compound & symmetry & case & measured & functional & remark & result \\
\hline
cubic CeLaCu₄ & F-43m & - & - & PET-OMat-S (machine-learned potential) & - & G_H 17.21 GPa; Young's modulus (Voigt–Reuss–Hill average) 47.95 GPa; C11 105.4 GPa; C12 59.54 GPa; C44 14.19 GPa; Poisson's ratio (Voigt–Reuss–Hill average) 0.393 \\
trigonal MgBe₂P₂ & P-3m1 & - & - & HSE06@PBE & - & calculated direct gap E_g,dir 3.546 eV \\
tetragonal VNbC₂ & P4/mmm & - & - & DFT-PBE & - & cell volume per atom 10 Å^3/atom \\
hexagonal Cu₂SSe & P-6m2 & - & - & DFT-PBE & without LO-TO splitting & maximum zone-center phonon frequency (no LO-TO splitting) 208 cm⁻¹ \\
alpha-Sn & Fd-3m & -0.5% biaxial strain in the (111) plane & - & MACE-MPA-0 (machine-learned potential) & - & total energy per atom referenced to zero strain 0.286 meV atom⁻¹; mean biaxial stress (tension positive) -0.259 GPa \\
cubic Si₃Ge₅ & P-43m & - & - & PW91 & - & K_0 72 GPa \\
orthorhombic W₂Se₃Te & Pmc2₁ & - & - & HSEsol & - & calculated band gap E_g 1.3 eV \\
TiWO5 & Pmc21 & +1.5% shear strain between [001] and [010] & - & DFT-PBEsol & doubtful: the cell may not be fully relaxed & calculated band gap E_g 0.8 eV \\
orthorhombic AlB₃N₄ & Imm2 & at 0.5 GPa & - & GFN1-xTB (tight binding) & doubtful: it relaxed to a cell whose proportions differ from the given one's by over 8% & calculated band gap E_g 0.6 eV \\
rhombohedral Ba₂Hf₇O₁₆ & R-3 & - & - & SevenNet-l3i5+D3(BJ) (machine-learned potential) & - & cell volume per atom 13 Å^3/atom \\
BiSbTe3 & P2/m & +2% uniaxial strain along [010] & - & HSEsol & - & calculated direct gap E_g,dir 0.352 eV \\
orthorhombic TiNb₄VN₆ & Pmm2 & - & - & DFT (r2SCAN) & - & maximum first-shell V–neighbour separation r_max 2.194 Å \\
ZnGeO₃ ilmenite & - & - & - & PET-MAD-S 1.6 (machine-learned potential) & - & cell volume per atom 10 Å^3/atom \\
orthorhombic WMo & Cmmm & - & - & DFT-PBE & - & cell volume per atom 16 Å^3/atom \\
rock salt CsCl & Fm-3m & +2% uniaxial strain along [110] & unstrained CsCl (Pm-3m): band gap 8.3 eV & GW (G₀W₀@PBE) & - & calculated direct gap E_g,dir 7.585 eV \\
B2 MgSc & Pm-3m & -2% uniaxial strain along [110] & - & DFT-PBEsol & - & cell volume per atom 22 Å^3/atom \\